DFT results

LDA gives LiAgCuS2 (C2/m) a density of electronic states g(E) within roughly 0.2 eV on either side of the Fermi level of 0.260 states/eV per atom. PBE predicts that Au2AgSb (P-6m2) (remark: doubtful: it includes the strain energy of another functional's geometry) has a formation energy of 0.06 eV atom⁻¹. Experiment gives Ga2AlN3 (alloy, P63mc) a band gap of 4.09 eV (film, photoluminescence peak). PBE gives Ga2AlN3 (P63mc) a calculated VBM–CBM gap of 2.53 eV. LDA predicts that ordered Hg0.75Zn0.25Te (P-4m2) ((001) biaxial strain, ε = -1.2%) has a cell length a of 4.424 Å, a lattice constant c of 12.93 Å, a mass per unit volume of 7.726 g/cc, an average distance from each atom to its closest neighbor of 2.721 Å, a smallest first-neighbour distance of zinc of 2.626 Å and a maximum distance from Zn to its first-shell neighbors of 2.626 Å. PET-OMat-S (machine-learned potential) gives Ni3Ag3Sn2 (Pmm2) a softest optical mode frequency at q = 0 (negative if unstable) of 42.34 cm⁻¹. RPBE gives CsCl-type LiAg (Pm-3m) (remark: doubtful) an average band velocity magnitude at EF of 9.041 10⁵ m/s. As measured, unstrained SiO2 (quartz, P3121) has a band gap of 9.0 eV (approximate). r2SCAN predicts that alpha-quartz SiO2 (P3121) (-0.75% biaxial strain in the (0001) plane) has a calculated VBM–CBM gap of 6.27 eV. MACE-MPA-0 (machine-learned potential) gives RuCoCdAl (P4mm) a compression modulus of 123 GPa. PBEsol gives MgCdCo4O6 (Cm) (remark: not the ground state) a V/N of 11.9 Å³/atom. optB88-vdW predicts that CuAu-ordered copper indium selenide (+3% uniaxial strain parallel to [001]) has a strain energy Es of 2.265 meV/atom and a uniaxial normal stress (compression negative) of 0.947 GPa. PBE gives V3Co4NiSi4 (Pm) ((001) biaxial strain, ε = -0.8%) a V/N of 11.8 Å³/atom. PBE gives MgB2TiO6 (R-3) ((11-20) biaxial strain, ε = -1.6%) a V/N of 9.2 Å³/atom. MACE-MPA-0 (machine-learned potential) gives BaEuAl8 (Cmmm) a V/N of 22.3 Å³/atom. In experiments on ZrSiO4 (zircon, tetragonal, I41/amd), the highest zone-centre phonon is 1008 cm⁻¹ (Raman spectroscopy). rigid-ion Morse (force field) predicts that zirconium orthosilicate (F-43m) (remark: without LO-TO splitting) has a highest Γ-point phonon frequency of 1073 cm⁻¹. EAM (force field) gives PdAu3 (P-6m2) a compression modulus of 171 GPa. PBEsol gives dimagnesium titanate (P-3m1) (lattice fixed to that of Mg2SiO4) a calculated VBM–CBM gap of 4.54 eV.